Computed values

formula & symmetry & case & expt. & theory & remark & result \\
\hline
In2GaAl3N6 & P31m & -2.4% uniaxial strain along [0001] & - & MACE-MPA-0+D3(BJ) (machine-learned potential) & - & volume per atom 12.1 Å^3/atom \\
ordered InSe0.5S0.5 & - & sheet & - & PBEsol & - & ΔEf -0.49 eV per atom \\
HfTa2W2Cr & C2/m, no. 12 & on the lattice of TiTa2W2Cr & - & PBEsol & - & mean density of states in a window of roughly ±0.2 eV centred on EF 0.454 states/eV per atom \\
scandium orthoaluminate (ScAlO3) & R3c, no. 161 & - & ScAlO3 (Pnma): volume = 9.30 Å³/atom (293 K, diffraction) & SevenNet-0 (machine-learned potential) & - & volume per atom 10.1 Å^3/atom \\
YZn3PAs2 & P-6m2 & - & - & PET-OMAD-S (machine-learned potential) & without LO-TO splitting & highest Γ-point phonon frequency 385 cm-1 \\
ordered Ge0.125Si0.875 & R3m, no. 160 & -1.5% biaxial strain in the (0001) plane & - & Tersoff (force field) & - & energy relative to the unstrained structure 6.146 meV atom⁻¹; average of the two in-plane principal stresses (tension taken as positive) -3.280 GPa \\
Hf3S4Se2 & - & sheet, +0.75% biaxial strain in its plane & - & r2SCAN & - & orientationally averaged effective hole mass (harmonic average) 0.242 m_0; energy relative to the unstrained structure 1.203 meV atom⁻¹; mean in-plane stress (σxx + σyy)/2 (negative in compression) 0.729 N/m \\
ruthenium monosilicide (RuSi) & Pnma, no. 62 & - & - & PBE & - & mean density of states in a window of roughly ±0.2 eV centred on EF 0.693 states/eV per atom; relative total energy (P213 phase taken as zero) 77.76 meV atom⁻¹ \\
ordered W0.5Mo0.5SeTe & P-6m2, no. 187 & - & - & SevenNet-0+D3(BJ) (machine-learned potential) & - & C44 9.47 GPa \\
cubic strontium hafnium oxide & Pm-3m, no. 221 & - & - & PBEsol & - & volume per atom 13.8 Å^3/atom \\
stishovite (silicon(IV) oxide) & - & - & density = 4.3 g/cm³ (stishovite), a = 4.177, c = 2.665 Å (single crystal, 297 K, single-crystal X-ray diffraction) & PBEsol & - & calculated density 4.228 g/cm^3; cell parameter a 4.194 Å; cell length c 2.683 Å; Si-site bond length averaged over the 4 nearest neighbours 1.768 Å \\
RhCo3 & Pmm2, no. 25 & +3% uniaxial strain along [001] & - & PBE & - & cell parameter a 2.574 Å; lattice constant b 4.090 Å; cell length c 4.561 Å; calculated density 9.671 g/cm^3; average nearest-neighbor distance 2.524 Å; shortest bond length from Co to its first coordination sphere 2.510 Å \\
HfZrSnSiO8 & Pmmm & +2.25% shear strain between [010] and [100] & - & HSE06@PBE & - & calculated minimum direct band gap 3.649 eV \\
Ba2SnTiO6 & Fm-3m, no. 225 & - & - & r2SCAN & - & calculated minimum direct band gap 3.462 eV \\
ordered PbZr0.5Ti0.5O3 & P4mm, no. 99 & - & - & HSE06 & - & calculated energy band gap 3.79 eV \\
Rb2K4Fe2O5 & C2/m & - & - & PBE+U & - & ΔEf -1.49 eV per atom \\
GeBi3SbSe7 & P3m1, no. 156 & - & - & r2SCAN+rVV10 & - & orientationally averaged effective hole mass (harmonic average) 0.265 m_0 \\
PtIrSi2 & Pmn21, no. 31 & +1% biaxial strain in the (001) plane & - & PBEsol & - & volume per atom 14.7 Å^3/atom \\
YSc2AlN4 & I4/mmm, no. 139 & - & - & PET-OMat-S (machine-learned potential) & - & lowest q = 0 optical phonon frequency ν_opt (minus sign if imaginary) -231.7 cm-1 \\
ordered Ta0.5Nb0.5WS2Se2 & P-6m2, no. 187 & +0.8% biaxial strain in the (0001) plane & - & WC & - & mean density of states in a window of roughly ±0.4 eV centred on EF 0.398 states/eV per atom \\
La7Ni3 & P63mc & +2% biaxial strain in the (10-10) plane & - & PBE & - & mean density of states in a window of roughly ±0.4 eV centred on EF 1.176 states/eV per atom; energy relative to the unstrained structure 3.677 meV atom⁻¹; average of the two in-plane principal stresses (tension taken as positive) 1.095 GPa \\
RbMgScN2 & P-4m2, no. 115 & - & - & MACE-MPA-0 (machine-learned potential) & without LO-TO splitting & highest Γ-point phonon frequency 480 cm-1 \\
ordered Cd0.5Mg0.5Te & P3m1, no. 156 & - & - & GLLB-SC & - & orientationally averaged effective hole mass (harmonic average) 0.380 m_0 \\
ordered Ta3Ge0.5Si0.5 & Pm-3, no. 200 & -1% biaxial strain in the (001) plane & - & MACE-MPA-0 (machine-learned potential) & - & volume per atom 16.2 Å^3/atom \\
MnFe2Au & Pmm2, no. 25 & - & - & PBE & not the ground state & calculated density 10.84 g/cm^3; average nearest-neighbor distance 2.563 Å; cell parameter a 2.999 Å; lattice constant b 3.035 Å; cell length c 6.120 Å; mean radius of the first coordination shell around the iron site 2.692 Å \\
ordered Hf0.5Ti1.5N & Pmn21, no. 31 & -1.2% biaxial strain in the (001) plane & - & PET-OMAD-S (machine-learned potential) & - & volume per atom 12.7 Å^3/atom \\
W5Te8 & P-3m1 & - & - & PBE & - & ΔEf 0.38 eV per atom \\
ordered In0.4Ga0.4Al0.2N & R3m, no. 160 & - & - & GFN1-xTB (tight binding) & - & volume per atom 12.2 Å^3/atom \\
Mg2ZnO3 & I4/mmm, no. 139 & -0.8% uniaxial strain along [100] & - & PBEsol & - & volume per atom 9.4 Å^3/atom \\
InScO3 & P63/mmc, no. 194 & on the lattice of InAlO3 & - & PBE & - & static k value 15.0 \\
magnesium silicon diphosphide (MgSiP2) & R-3m, no. 166 & - & MgSiP2 (I-42d): volume = 20.65 Å³/atom (diffraction) & PBE & - & volume per atom 16.8 Å^3/atom \\
GaB2P3 & P3m1, no. 156 & - & - & MACE-MPA-0 (machine-learned potential) & - & shear modulus (VRH average) 46.22 GPa; E_VRH 121.6 GPa; C11 160.8 GPa; C12 62.77 GPa; C13 74.41 GPa; C33 273.8 GPa \\